Simulation summary

Within r²SCAN, H4MnO2BrCl (Cm, monoclinic) (remark: not the ground state) is found to have a density of 2.762 g/cm³, a mean distance to the nearest neighbour of 1.397 Å, a lattice constant a of 7.544 Å, a lattice constant b of 8.778 Å, a lattice constant c of 3.792 Å and a β of the conventional cell of 98.87 °.
Within GGA-PBEsol, the (100) face of Ni2GeSi (Pmn2_1, orthorhombic) (10.1 Å film) is found to have a work function of 4.79 eV.
Fluorine incorporated on the nitrogen sublattice in LaNiBN (P4/nmm, tetragonal) (12.5% F) was studied in GGA-PBE, where its lattice constant a equals 3.717 Å, its lattice constant c equals 7.674 Å, its mean distance from the doped site to its nearest neighbour equals 2.403 Å and its change in volume per atom equals 1.156 %.
A neutral Te-on-Pb antisite in Pb2TeO5 (C2/c) (32-atom cell) was studied in GGA-PBEsol, where its calculated widest gap near the Fermi level equals 0.938 eV and its calculated gap between filled and empty levels equals 0.938 eV.
Within GFN1-xTB (tight binding), a neutral S vacancy (site 2 of 5) in a sheet of Ti3S5Se (27-atom cell) is found to have a density of states within about 0.4 eV of the Fermi level of 0.604 states/eV per atom.
Within PET-MAD-S 1.6+D3(BJ) (machine-learned potential), ZnCdIn4Se8 (C2, monoclinic) is found to have a bulk modulus of 34 GPa.
Within GGA-PBEsol, a neutral fluorine interstitial defect in Ca6MnN5 (P6_3/mcm, hexagonal) (24-atom cell) is found to have a net spin moment of the cell of 3.001 μB and a largest spin moment on one atom of 1.671 μB.
ilmenite-type zinc metagermanate (R-3, rhombohedral) was studied in GGA-PBE, where its lattice constant a equals 5.042 Å, its lattice constant c equals 14.06 Å, its density equals 5.989 g/cm³, its mean distance to the nearest neighbour equals 1.928 Å and its shortest distance between two atoms equals 1.906 Å. Experimentally, it has a = 4.957, c = 13.86 Å (ilmenite type, high-pressure phase).
The (11-20) surface of PTaC2 (R3m) (6.1 Å film) was studied in GGA-PBEsol (remark: doubtful: the cells may differ in a second way, such as a distortion that only some of them made, so their differences needn't come from the stated change), where its surface energy equals 1.51 J/m2.
Within PET-OMat-S (machine-learned potential), Ge (P43212) is found to have a volume of 21.6 Å³/atom. Measurements on it find a volume of 20.45 Å³/atom (diffraction).
YScInN3 (I4mm, tetragonal) was studied in PET-MAD-S 1.6 (machine-learned potential), where its volume equals 13.0 Å³/atom.
Within vdW-DF, a free-standing 2D crystal of rhombohedral bismuth triiodide (R-3, rhombohedral) (1 layer) is found to have a calculated smallest direct gap of 2.707 eV. As measured, bulk BiI3 (R-3) has a smallest direct gap of 1.96 eV (single crystal, spectroscopic ellipsometry).
Bismuth incorporated on the selenium sublattice in CdI2-type platinum diselenide (1 in 18) was studied in SCAN (remark: doubtful: the average over energy may be far from the value at the Fermi level itself, and can even change the other way), where its density of states within about 0.4 eV of the Fermi level equals 0.200 states/eV per atom.
A free-standing 2D crystal of In2TeSe (R3m, rhombohedral) (3 layers) was studied in PBE+D3 (remark: doubtful), where its ionization energy equals 4.29 eV.
Within PBEsol+D3, the (010) face of In3AlGa2P3As3 (Cm, monoclinic) (6.1 Å film) is found to have an ionization energy of 5.21 eV.
The (11-20) surface of MgHgSe2 (P3m1) (8.5 Å film) was studied in WC, where its electron affinity equals 4.35 eV.
Within GGA-PBEsol, Bi4SbAs3 (R3m, rhombohedral) is found to have a volume of 28.7 Å³/atom.
Within GGA-PBEsol, a (11-20) film of MgZnSe2 (about 8 Å thick, with Te for the outermost Se) is found to have an ionization energy of 5.94 eV.
The (100) face of Ru2GaP (P2_1, monoclinic) (4.7 Å film) was studied in GGA-PBEsol, where its electron affinity equals 4.70 eV.
Within MACE-MPA-0 (machine-learned potential), a neutral silicon antisite on the tin site in SnPbSi6 (R3m, rhombohedral) (32-atom cell, from the pure elements) is found to have a defect formation energy of -0.16 eV.
Within GGA-PBEsol, the (11-20) face of Mo2Co2NiSi4 (P3m1, trigonal) (3.7 Å film) is found to have a surface energy of 2.09 J/m2.
Within EAM (force field), the (010) face of CoFe (Cmmm, orthorhombic) (4.0 Å film) is found to have a surface energy of 1.80 J/m2.
CsRbO2 (Imm2, orthorhombic) was studied in TPSS, where its mean electron mass equals 0.61 m_e.
Within SCAN, the neutral indium self-interstitial in In3P2Sb (P2, monoclinic) (24-atom cell, from the pure elements) (remark: doubtful: it includes the strain energy of another functional's geometry) is found to have a defect formation energy of 2.50 eV.